First-principles data

* PtCuAl3 (P3m1), +2% biaxial strain in the (0001) plane: r2SCAN meta-GGA density of states within about 0.2 eV of the Fermi energy 0.172 states/eV per atom, ⟨σ$_{∥}$⟩ (tension positive) 5.481 GPa
* MgZnTe2 (P3m1), -1.6% biaxial strain in the (0001) plane: DFT (PBEsol) (remark: without LO-TO splitting) top zone-centre optical mode 271 1/cm
* wurtzite CdTe (P63mc), started as Cmc21: bond-order (force field) Hill-averaged shear modulus G$_{H}$ 15.79 GPa, VRH Young's modulus 41.48 GPa, C11 59.36 GPa, C12 27.78 GPa, C13 23.82 GPa, C33 63.66 GPa [observed: CdTe (F-43m): shear modulus = 13.9 GPa (polycrystal); CdTe (zincblende, F-43m): Young's modulus = 37 GPa]
* cubic sodium tantalate (Pm$\bar{3}$m, #221): DFT (PBE) (remark: doubtful) harmonic average of the effective mass of holes over crystal directions 1.548 mₑ
* HfTaN$_{2}$ (P$\bar{6}$m2, #187): DFT-LDA (remark: doubtful: it includes the strain energy of another functional's geometry) enthalpy of formation -1.82 eV atom⁻¹
* Sb$_{2}$TaNbS$_{8}$, two-dimensional structure, -1% biaxial strain in its plane: DFT (PBE) minimum optical phonon frequency ω$_{min}$ at the Γ point (imaginary modes negative) -27.93 1/cm
* GaAlO3 (R32): MACE-MPA-0 (machine-learned potential) incompressibility 223 GPa
* PbGe$_{3}$ (R3m, #160): DFT-LDA calculated band gap E$_{g}$ 0.00 eV
* Ti$_{3}$N$_{2}$P$_{2}$ (P2$_{1}$/m, #11): r2SCAN+rVV10 density of states within about 0.4 eV of the Fermi energy 0.172 states/eV per atom
* B20 MnSi (P213), +2% uniaxial strain along [110]: DFT (PBE) mean atomic volume 11.7 A^3/atom [observed: unstrained MnSi (P213): volume = 11.82 Å³/atom (diffraction)]
* BaCoSO (Cmcm, #63), spins alternating (001) planes: DFT (PBEsol) net magnetic moment μ 0.00 μB/atom
* PbGe$_{2}$Si$_{5}$ (R3m, #160): GFN1-xTB (tight binding) minimum optical phonon frequency ω$_{min}$ at the Γ point (imaginary modes negative) 30.82 1/cm
* CaSe$_{3}$ (Pmm2, #25): PBE+D3(BJ) average electron speed at the Fermi level 13.02 10⁵ m/s
* HgZnSe2 (P3m1), on the lattice of HgZnS2: LAK calculated band gap E$_{g}$ 0.80 eV
* SnTiN2Cl2 (Pmm2): PBE+D3(BJ) enthalpy of formation -0.86 eV atom⁻¹
* SiSn (Imm2): DFT (PBE) first-shell Si bond distance (max.) 2.632 Å
* Y$_{2}$Sc$_{3}$Al$_{2}$N$_{7}$ (R3m, #160), +0.5% biaxial strain in the (0001) plane: DFT (PBEsol) strain perpendicular to the (0001) plane -0.217 %
* K2Hg3Ge2Se8 (C2), on the lattice of K2Hg3Ge2S8: HSE06@PBE calculated minimum direct band gap 1.810 eV
* Zr$_{4}$Al$_{3}$ (P6/mmm, #191), +1.2% biaxial strain in the (0001) plane: DFT (PBEsol) mean atomic volume 19.7 A^3/atom
* Cu$_{2}$GaAlO$_{4}$ (P2/m, #10): SevenNet-0 (machine-learned potential) (remark: without LO-TO splitting) top zone-centre optical mode 683 1/cm
* WTaSe$_{2}$Te$_{2}$ (P3m1, #156), at 2 GPa: DFT-LDA density of states within about 0.2 eV of the Fermi energy 0.554 states/eV per atom
* InAlNSb (P3m1, #156): r2SCAN meta-GGA density of states within about 0.2 eV of the Fermi energy 0.193 states/eV per atom
* IrCuAl2 (P4/mmm): PET-MAD-S 1.6 (machine-learned potential) enthalpy of formation -0.64 eV atom⁻¹
* BeSiCSe, sheet: DFT (PBE) enthalpy of formation 0.28 eV atom⁻¹
* MnVAs$_{2}$Br$_{2}$ (Pm, #6), +1.5% shear strain between [010] and [001]: DFT (PBEsol) (remark: doubtful) density of states within about 0.2 eV of the Fermi energy 0.421 states/eV per atom, spin polarization near the Fermi level 7.59 %
* Cd$_{2}$HgSeTe$_{2}$ (I$\bar{4}$m2, #119): r2SCAN meta-GGA calculated band gap E$_{g}$ 0.42 eV
* Cr3MnSe4 (P2/m): DFT-LDA (remark: not the ground state) net magnetic moment μ 1.69 μB/atom
* Zr$_{3}$TiN$_{4}$ (P4/mmm, #123), -0.75% biaxial strain in the (001) plane: DFT (PBE) (remark: without LO-TO splitting) top zone-centre optical mode 595 1/cm
* TaOS (Cmmm, #65), at 2 GPa: PET-OMat-S (machine-learned potential) mean atomic volume 15.4 A^3/atom
* YNbO$_{4}$ (yttrium niobate) (P2/c, #13): DFT (PBEsol) calculated minimum direct band gap 3.715 eV [observed: YNbO4 (C2/c): band gap = 4.1 eV]
* TaNbN$_{2}$ (Imm2, #44): MACE-MPA-0+D3(BJ) (machine-learned potential) enthalpy of formation -1.12 eV atom⁻¹
* AgCuAl (P3m1), at 9 GPa: MACE-MPA-0 (machine-learned potential) mean atomic volume 14.1 A^3/atom